DFT results

formula  space group  experiment  functional  volume [Å³/atom]
IrWO6  R-3, No. 148  -  r²SCAN  13
Zn3AuInO5  P3m1, No. 156  -  r²SCAN  13
cesium orthotitanate (Cs4TiO4)  P-42_1c, No. 114  -  r2SCAN+U  26
La14Cr14O39  C2, No. 5  -  r2SCAN+U  12
Be2(BO3)(OH)  C2, No. 5  Be2(BO3)(OH) (Pbca): volume 8.26 Å³/atom (diffraction)  r2SCAN+rVV10  9
Cu2Zn3O4  Cc, No. 9  -  r²SCAN  12
CaIn  Pm-3m, No. 221  -  r²SCAN  28
PdZrO3  P-1, No. 2  -  r²SCAN  12